Cd3Zn2S2Te3 (space group Imm2) was studied in r2SCAN+D3(BJ), where its computed widest gap near the Fermi level equals 1.191 eV and its computed gap between filled and empty levels equals 1.191 eV.

Hg-site Ga in AgAlHg2Te4 (space group I-42m, No. 121) (1 out of 8) was studied in sX-LDA, where its computed widest gap near the Fermi level equals 0.494 eV and its largest spin moment on one atom equals 0.081 μB.

A neutral Pr vacancy in Ba2PrSbO6 (space group R-3) (40-atom cell) was studied in PBEsol+SOC, where its computed widest gap near the Fermi level equals 1.006 eV and its computed gap between filled and empty levels equals 0.343 eV.

Within DSH, a neutral O vacancy (site 1 of 3) in B6ClK3O10 (space group R3m, No. 160) (60 atoms per supercell) is found to have a computed widest gap near the Fermi level of 6.977 eV and a computed gap between filled and empty levels of 6.977 eV.

In substituting for Sn (site 2 of 2) in SnTaO3 (space group C2) (1 in 6) was studied in hybrid DFT (HSE06) (remark: doubtful), where its computed widest gap near the Fermi level equals 0.200 eV, its net spin moment of the cell equals 0.001 μB and its largest spin moment on one atom equals 0.000 μB.

A neutral In vacancy in Al4AsInP4 (space group R3m, No. 160) (40 atoms per supercell) was studied in hybrid DFT (HSE06) (remark: doubtful: the moment doesn't fit the electron count, so bands are partly filled on this k-mesh), where its computed widest gap near the Fermi level equals 1.044 eV, its computed gap between filled and empty levels equals 0.000 eV, its net spin moment of the cell equals 1.5 μB and its largest spin moment on one atom equals 0.346 μB.

CdHgZnTe3 (space group P3m1) was studied in hybrid DFT (HSE06), where its computed widest gap near the Fermi level equals 0.893 eV and its computed gap between filled and empty levels equals 0.893 eV.

Cu-site Au in chalcopyrite CuGaSe2 (1 out of 10) was studied in hybrid DFT (HSE06), where its computed widest gap near the Fermi level equals 1.241 eV and its computed gap between filled and empty levels equals 1.241 eV. Experimentally, undoped CuGaSe2 (chalcopyrite, I-42d) has a band gap of 1.68 eV (300 K).

Within hybrid DFT (HSE06), Y-site Gd (site 2 of 2) in cubic O3Y2 (1 out of 16) is found to have a computed widest gap near the Fermi level of 5.615 eV, a computed gap between filled and empty levels of 5.615 eV, a net spin moment of the cell of 7 μB and a largest spin moment on one atom of 6.927 μB. Measurements on undoped O3Y2 (cubic, Ia-3) find a band gap of 5.6 eV.

As3Cd2PSn2 (space group C2, No. 5) was studied in hybrid DFT (HSE06), where its computed widest gap near the Fermi level equals 0.474 eV and its computed gap between filled and empty levels equals 0.474 eV.

Sb-site Te in Al5As3Sb2 (space group Cm, No. 8) (1 out of 6) was studied in TASK, where its computed widest gap near the Fermi level equals 1.700 eV and its computed gap between filled and empty levels equals 0.000 eV.

A neutral K vacancy (next to 4 Au and 2 I) in AuI4K5 (space group I4/mmm, No. 139) (30 atoms per supercell) was studied in hybrid DFT (HSE06) (remark: doubtful), where its computed widest gap near the Fermi level equals 2.913 eV, its net spin moment of the cell equals 0.000 μB and its largest spin moment on one atom equals 0.000 μB.

Within hybrid DFT (HSE06), Cd-site Li (site 2 of 3) in Cd3HgS4 (space group Pm, No. 6) (1 out of 12) is found to have a computed widest gap near the Fermi level of 1.778 eV and a computed gap between filled and empty levels of 0.000 eV.

Within hybrid DFT (HSE06), Hg-site Li (site 3 of 4) in Hg4Se2Te5Zn3 (space group Cm, No. 8) (1 out of 12) is found to have a computed widest gap near the Fermi level of 0.339 eV and a computed gap between filled and empty levels of 0.000 eV.

Be-site Rh in zincblende BeSe (1 out of 27) was studied in hybrid DFT (HSE06) (remark: doubtful), where its computed widest gap near the Fermi level equals 1.461 eV. Experimentally, undoped BeSe (F-43m) has a band gap of 4.2 eV.

Neutral antisite Cd on the La sublattice in AgCdLaP2 (space group P3m1, No. 156) (45 atoms per supercell) was studied in r2SCAN+D3(BJ)-ATM, where its computed widest gap near the Fermi level equals 0.490 eV and its computed gap between filled and empty levels equals 0.000 eV.

Al-site Pb (4-fold site) in Al4O8Ti (space group C2/m, No. 12) (1 out of 12) was studied in DFT (r2SCAN), where its computed widest gap near the Fermi level equals 1.486 eV and its computed gap between filled and empty levels equals 0.494 eV.

Ti-site Nb in Al2Cl8Ti (space group C2/c, No. 15) (1 out of 4) was studied in DD-RSH-CAM, where its computed widest gap near the Fermi level equals 5.079 eV, its computed gap between filled and empty levels equals 5.079 eV, its net spin moment of the cell equals 9 μB and its largest spin moment on one atom equals 2.165 μB.

Within hybrid DFT (HSE06), a neutral O vacancy (site 1 of 4) in ClLuO4W (space group P-1, No. 2) (28 atoms per supercell) (remark: doubtful) is found to have a computed widest gap near the Fermi level of 2.487 eV.

Neutral Ar in an interstitial position in AlBaIrO6 (space group P312, No. 149) (54 atoms per supercell) was studied in hybrid DFT (HSE06), where its computed widest gap near the Fermi level equals 0.892 eV and its computed gap between filled and empty levels equals 0.892 eV.

Within rVV10, a neutral Li interstitial in Hg2TeBr3 (space group P21/c) (24-atom cell) is found to have a computed widest gap near the Fermi level of 1.104 eV and a computed gap between filled and empty levels of 0.042 eV. Experimentally, undoped Hg2TeBr3 (P21/c) has a band gap of 2.03 eV (optical absorption edge).

Within r2SCAN+rVV10, ScMnF5 (space group C2/c) is found to have a computed widest gap near the Fermi level of 3.408 eV and a computed gap between filled and empty levels of 3.408 eV.

K2MoO2S2 (space group C2/c) was studied in DSH, where its computed widest gap near the Fermi level equals 4.178 eV and its computed gap between filled and empty levels equals 4.178 eV.

Ag substituting for V in tetragonal scheelite BiVO4 (space group I41/a) (1 in 4) was studied in hybrid DFT (HSE06), where its computed widest gap near the Fermi level equals 1.470 eV, its computed gap between filled and empty levels equals 0.372 eV, its net spin moment of the cell equals 0.000 μB and its largest spin moment on one atom equals 0.001 μB.